{"formula": "CuAlCl₂Br₂", "sg": "#8", "case": "[010] axis strained uniaxially by -2%", "xc": "DFT-LDA", "remark": "doubtful", "mean electron effective mass [m_e]": 0.35}
{"formula": "CaC2-type BaO₂", "experiment": "volume = 16.52 Å³/atom (diffraction)", "xc": "MACE-MPA-0 (machine-learned potential)", "volume [Å³/atom]": 17.4}
{"formula": "ZnSnS₃", "sg": "#148", "xc": "PET-OMat-S+D3(BJ) (machine-learned potential)", "lowest optical phonon at the zone centre (negative if imaginary) [cm⁻¹]": 64.24}
{"formula": "YGa₂InN₄", "sg": "#25", "xc": "PET-OMat-S+D3(BJ) (machine-learned potential)", "lowest optical phonon at the zone centre (negative if imaginary) [cm⁻¹]": -232.2}
{"formula": "CaCd₂Sb₂", "sg": "#164", "xc": "PET-OMAD-S (machine-learned potential)", "formation energy [eV/atom]": -0.46}
{"formula": "Ga2NP", "sg": "P3m1", "xc": "r2SCAN meta-GGA", "density of states within about 0.4 eV of the Fermi level [states/eV per atom]": 0.170}
{"formula": "Sc₄RuNi₆Al₆", "sg": "#229", "xc": "DFT (PBE)", "formation energy [eV/atom]": -0.60}
{"formula": "NiCl₂", "case": "two-dimensional (2D) nanosheet, isotropic in-plane strain of +1.2%", "xc": "DFT (PBE)", "ionization energy [eV]": 6.79}
{"formula": "Sc₂O₂S", "sg": "#194", "case": "ε = +1.5% along [1-100], all other strain components zero", "xc": "DFT (PBEsol)", "hole mass (harmonic mean over directions) [m_e]": 0.831, "energy relative to the unstrained cell [meV/atom]": 1.933, "uniaxial stress, positive in tension [GPa]": 3.423}
{"formula": "Nb₃AlC₂", "sg": "#194", "xc": "DFT (PBE)", "formation energy [eV/atom]": -0.63}
{"formula": "TiS₂", "case": "two-dimensional (2D) nanosheet, constrained to the TiSe₂ lattice", "xc": "DFT (PBEsol)", "remark": "doubtful", "lowest optical phonon at the zone centre (negative if imaginary) [cm⁻¹]": 93.59}
{"formula": "ordered Cd₀.₅Zn₀.₅Hf₂O₅", "sg": "#38", "xc": "r2SCAN meta-GGA", "mean electron effective mass [m_e]": 0.50}
{"formula": "VAsH", "sg": "#156", "xc": "PBE+D2", "remark": "doubtful: it includes the strain energy of another functional's geometry", "formation energy [eV/atom]": 0.03}
{"formula": "Sn2ZrSe6", "case": "sheet", "xc": "HSE06@PBE", "theoretical smallest direct gap [eV]": 1.659}
{"formula": "MgS₂", "sg": "#12", "xc": "DFT (PBEsol)", "volume [Å³/atom]": 20.2}
{"formula": "Bi₂Cd", "sg": "#139", "case": "constrained to the Bi₂Pd lattice", "xc": "r2SCAN+rVV10", "density of states within about 0.2 eV of the Fermi level [states/eV per atom]": 0.457, "mean Fermi velocity [10⁵ m/s]": 10.77}
{"formula": "ordered Ge₂Sn₀.₅Si₀.₅N₄", "sg": "#160", "case": "(0001) plane strained biaxially by +1%", "xc": "PET-OMat-S+D3(BJ) (machine-learned potential)", "volume [Å³/atom]": 10.4}
{"formula": "IrCuAl₂", "sg": "#123", "case": "at 8 GPa", "xc": "PET-MAD-S 1.6 (machine-learned potential)", "volume [Å³/atom]": 12.6}
{"formula": "laffittite (AgHgAsS₃)", "case": "(010) plane strained biaxially by +0.8%", "xc": "r2SCAN meta-GGA", "energy relative to the unstrained cell [meV/atom]": 0.466, "mean in-plane stress, positive in tension [GPa]": 0.465}
{"formula": "tetragonal SiS2", "sg": "I-42d", "case": "-3% uniaxial strain along [100]", "experiment": "unstrained SiS2 (bulk chain structure of edge-sharing tetrahedra, Ibam): highest zone-centre phonon = 630 cm⁻¹ (Raman)", "xc": "DFT (PBE)", "remark": "without LO-TO splitting", "highest zone-center phonon frequency [cm-1]": 531}
{"formula": "VWCAs", "sg": "#160", "xc": "DFT (PBE)", "formation energy [eV/atom]": -0.22}
{"formula": "cubic Cs₂AgInBr₆", "xc": "PBE+D3", "elastic constant C44 [GPa]": 11.87, "Poisson's ratio (Hill average)": 0.324}
{"formula": "WSO₆", "sg": "#123", "xc": "DFT (PBEsol)", "formation energy [eV/atom]": -1.03}
{"formula": "tetragonal PbTiO₃", "sg": "#99", "xc": "DFT-LDA", "remark": "doubtful", "mean electron effective mass [m_e]": 0.78}
{"formula": "4H-Si", "sg": "#194", "experiment": "Si (Fd-3m): volume = 20.02 Å³/atom (298 K, diffraction)", "xc": "PET-OMat-S (machine-learned potential)", "volume [Å³/atom]": 20.4}
{"formula": "AgAs₂", "sg": "#58", "xc": "MACE-MPA-0 (machine-learned potential)", "remark": "doubtful: it relaxed to a cell whose proportions differ from the given one's by over 8%", "volume [Å³/atom]": 22.2}
{"formula": "Re2Se3Te", "sg": "P-3m1", "xc": "PBE+D3(BJ)", "elastic constant C33 [GPa]": 71.59, "elastic constant C44 [GPa]": 24.18, "Poisson's ratio (Hill average)": 0.212}
{"formula": "ThSbTe", "sg": "P4/nmm", "xc": "DFT (PBEsol)", "bulk modulus [GPa]": 78}
{"formula": "full-Heusler Co₂MnGa", "experiment": "saturation moment per atom = 1.035 μB (5 K, magnetometry)", "xc": "DFT-LDA", "net magnetic moment [μB/atom]": 1.02}
{"formula": "MoFeB₂", "sg": "#26", "case": "(100) plane strained biaxially by +1%", "xc": "DFT (PBEsol)", "net magnetic moment [μB/atom]": 0.36}
{"formula": "α-quartz SiO2", "sg": "P3121", "case": "+2% uniaxial strain along [0001]", "experiment": "unstrained SiO2 (P42/mnm): optical gap = 8.75 eV (single crystal, 290 K, optical absorption threshold)", "xc": "GW (G0W0@PBE)", "theoretical smallest direct gap [eV]": 9.152}
{"formula": "cubic SrZrO₃", "experiment": "SrZrO3 (Pnma): bulk modulus = 157 GPa (powder, quoted from McKnight et al. and Knight and Bull)", "xc": "r2SCAN meta-GGA", "bulk modulus [GPa]": 167}